Calculated properties

FeCN2 (space group P63/mmc) | DFT (r2SCAN) | largest site-resolved magnetic moment 3.36 μB | net magnetization 0.00 T
cubic TcIrRbF<sub>6</sub> (space group No. 216) | DFT (r2SCAN) | largest site-resolved magnetic moment 3.33 μB | net magnetization 0.00 T | energy gain of the FM state over the most stable alternative spin configuration -24 meV per magnetic atom
Li2NiAlO4 (space group P-1) | r²SCAN+U | largest site-resolved magnetic moment 0.98 μB | net magnetization 0.00 T | energy gain of the FM state over the most stable alternative spin configuration -4 meV per magnetic atom
1T-MnS<sub>2</sub> | DFT (r2SCAN) (remark: the magnetic order is undecided) | largest site-resolved magnetic moment 3.02 μB | net magnetization 0.60 T | energy gain of the FM state over the most stable alternative spin configuration -0.1 meV per magnetic atom [experiment: MnS2 (Pa-3): ordered moment 5 μB (for Mn, 4.2 K)]
monoclinic GdPbCsS<sub>4</sub> (space group No. 4) | r²SCAN+rVV10 | largest site-resolved magnetic moment 6.99 μB | net magnetization 0.00 T | energy gain of the FM state over the most stable alternative spin configuration -1 meV per magnetic atom
tetragonal MnLiO<sub>2</sub> (space group No. 141) | r²SCAN+U | largest site-resolved magnetic moment 3.45 μB | net magnetization 0.00 T | magnitude of the spin polarization at the Fermi level 0.0 % | energy gain of the FM state over the most stable alternative spin configuration -10.4 meV per magnetic atom [experiment: MnLiO2 (Pmmn): ordered moment 3.69 μB (for Mn, 11 K, neutron powder diffraction)]
cubic Fe<sub>4</sub>Cu<sub>3</sub>LiO<sub>12</sub> (space group No. 204) | DFT (r2SCAN) | largest site-resolved magnetic moment 2.89 μB | net magnetization 0.78 T | magnitude of the spin polarization at the Fermi level 20 % | energy gain of the FM state over the most stable alternative spin configuration 91 meV per magnetic atom
orthorhombic Ta<sub>2</sub>HgSe<sub>4</sub> (space group No. 44) | r²SCAN+rVV10 | largest site-resolved magnetic moment 0.39 μB | net magnetization 0.00 T | energy gain of the FM state over the most stable alternative spin configuration -31 meV per magnetic atom
monoclinic Fe<sub>3</sub>Li<sub>4</sub>F<sub>12</sub> (space group No. 5) | r²SCAN+U | largest site-resolved magnetic moment 4.06 μB | net magnetization 0.36 T | energy gain of the FM state over the most stable alternative spin configuration -30 meV per magnetic atom
orthorhombic V<sub>4</sub>O<sub>10</sub>H (space group No. 39) | r²SCAN+U | largest site-resolved magnetic moment 0.65 μB | net magnetization 0.00 T | energy gain of the FM state over the most stable alternative spin configuration -16 meV per magnetic atom
trigonal Gd<sub>3</sub>NaN<sub>2</sub>F<sub>4</sub> (space group No. 164) | DFT (PBE) | largest site-resolved magnetic moment 6.79 μB | net magnetization 0.00 T | energy gain of the FM state over the most stable alternative spin configuration -3 meV per magnetic atom
orthorhombic MnLaCaO<sub>4</sub> (space group No. 39) | r²SCAN+U+rVV10 (remark: the magnetic order is undecided) | largest site-resolved magnetic moment 3.34 μB | net magnetization 0.52 T | magnitude of the spin polarization at the Fermi level 100 % | energy gain of the FM state over the most stable alternative spin configuration 1 meV per magnetic atom
monoclinic CuGdS<sub>2</sub> (space group No. 14) | DFT (r2SCAN) | largest site-resolved magnetic moment 6.97 μB | net magnetization 0.00 T | energy gain of the FM state over the most stable alternative spin configuration -1 meV per magnetic atom
tetragonal MnSrI<sub>4</sub> (space group No. 88) | r²SCAN+U+rVV10 | largest site-resolved magnetic moment 4.54 μB | net magnetization 0.00 T | energy gain of the FM state over the most stable alternative spin configuration -2 meV per magnetic atom
Ti5Al8 (space group C2/m) | DFT (r2SCAN) | largest site-resolved magnetic moment 0.21 μB | net magnetization 0.04 T | magnitude of the spin polarization at the Fermi level 0.0 % | energy gain of the FM state over the most stable alternative spin configuration 1.8 meV per magnetic atom
tetragonal Fe<sub>4</sub>MnCrAs<sub>2</sub> (space group No. 129) | DFT (r2SCAN) (remark: the magnetic order is undecided) | largest site-resolved magnetic moment 3.78 μB | net magnetization 0.69 T | magnitude of the spin polarization at the Fermi level 55 % | energy gain of the FM state over the most stable alternative spin configuration -70 meV per magnetic atom
triclinic Cs<sub>2</sub>FeSO<sub>4</sub>F<sub>2</sub> (space group No. 2) | r²SCAN+U (remark: the magnetic order is undecided) | largest site-resolved magnetic moment 3.39 μB | net magnetization 0.00 T | energy gain of the FM state over the most stable alternative spin configuration 0.0 meV per magnetic atom
cubic BiRh<sub>2</sub>Mg (space group No. 225) | DFT (r2SCAN) | largest site-resolved magnetic moment 0.43 μB | net magnetization 0.15 T | magnitude of the spin polarization at the Fermi level 32 % | energy gain of the FM state over the most stable alternative spin configuration 19 meV per magnetic atom
monoclinic TiFeBr<sub>4</sub> (space group No. 10) | r²SCAN+U (remark: the magnetic order is undecided) | largest site-resolved magnetic moment 3.63 μB | net magnetization 0.14 T | energy gain of the FM state over the most stable alternative spin configuration -17 meV per magnetic atom
tetragonal GaIr<sub>2</sub>Fe<sub>4</sub>As (space group No. 115) | DFT (PBE) | largest site-resolved magnetic moment 2.84 μB | net magnetization 1.13 T | magnitude of the spin polarization at the Fermi level 18 % | energy gain of the FM state over the most stable alternative spin configuration 95 meV per magnetic atom
LiEu2Ge3 (space group C2/m) | DFT (r2SCAN) | largest site-resolved magnetic moment 6.81 μB | net magnetization 0.00 T | magnitude of the spin polarization at the Fermi level 0.0 % | energy gain of the FM state over the most stable alternative spin configuration -9 meV per magnetic atom
monoclinic Fe<sub>2</sub>AgO<sub>4</sub> (space group No. 12) | r²SCAN+U | largest site-resolved magnetic moment 3.90 μB | net magnetization 0.61 T | magnitude of the spin polarization at the Fermi level 100 % | energy gain of the FM state over the most stable alternative spin configuration -43 meV per magnetic atom
NiThO3 (space group Pm-3m) | r²SCAN+U | largest site-resolved magnetic moment 1.55 μB | net magnetization 0.00 T | energy gain of the FM state over the most stable alternative spin configuration -256 meV per magnetic atom
hexagonal AlAuV (space group No. 194) | DFT (r2SCAN) | largest site-resolved magnetic moment 2.32 μB | net magnetization 0.00 T | magnitude of the spin polarization at the Fermi level 0.0 % | energy gain of the FM state over the most stable alternative spin configuration -114 meV per magnetic atom
tetragonal NiFe<sub>3</sub>As<sub>2</sub> (space group No. 99) | DFT (r2SCAN) | largest site-resolved magnetic moment 2.93 μB | net magnetization 0.00 T | magnitude of the spin polarization at the Fermi level 0.0 % | energy gain of the FM state over the most stable alternative spin configuration -10.9 meV per magnetic atom
orthorhombic VCa<sub>2</sub>O<sub>4</sub> (space group No. 64) | r²SCAN+U+rVV10 | largest site-resolved magnetic moment 0.76 μB | net magnetization 0.00 T | energy gain of the FM state over the most stable alternative spin configuration -1 meV per magnetic atom
monoclinic Al<sub>2</sub>MnO<sub>5</sub> (space group No. 15) | r²SCAN+U (remark: the magnetic order is undecided) | largest site-resolved magnetic moment 2.60 μB | net magnetization 0.49 T | energy gain of the FM state over the most stable alternative spin configuration 0.0 meV per magnetic atom
orthorhombic PbEu<sub>2</sub> (space group No. 62) | DFT (r2SCAN) | largest site-resolved magnetic moment 7.06 μB | net magnetization 0.00 T | magnitude of the spin polarization at the Fermi level 0.0 % | energy gain of the FM state over the most stable alternative spin configuration -5 meV per magnetic atom
rhombohedral UMnO<sub>4</sub> (space group No. 166) | r²SCAN+U | largest site-resolved magnetic moment 4.29 μB | net magnetization 0.00 T | energy gain of the FM state over the most stable alternative spin configuration -3 meV per magnetic atom
trigonal V<sub>2</sub>NaF<sub>6</sub> (space group No. 163) | r²SCAN+U | largest site-resolved magnetic moment 2.20 μB | net magnetization 0.54 T | energy gain of the FM state over the most stable alternative spin configuration 9 meV per magnetic atom
Gd2WO6 (space group Ccce) | r²SCAN+rVV10 | largest site-resolved magnetic moment 6.84 μB | net magnetization 0.00 T | energy gain of the FM state over the most stable alternative spin configuration -4 meV per magnetic atom
monoclinic CoLa<sub>2</sub>Ge<sub>6</sub> (space group No. 6) | DFT (r2SCAN) (remark: the magnetic order is undecided) | largest site-resolved magnetic moment 0.84 μB | net magnetization 0.00 T | magnitude of the spin polarization at the Fermi level 0.0 % | energy gain of the FM state over the most stable alternative spin configuration -2 meV per magnetic atom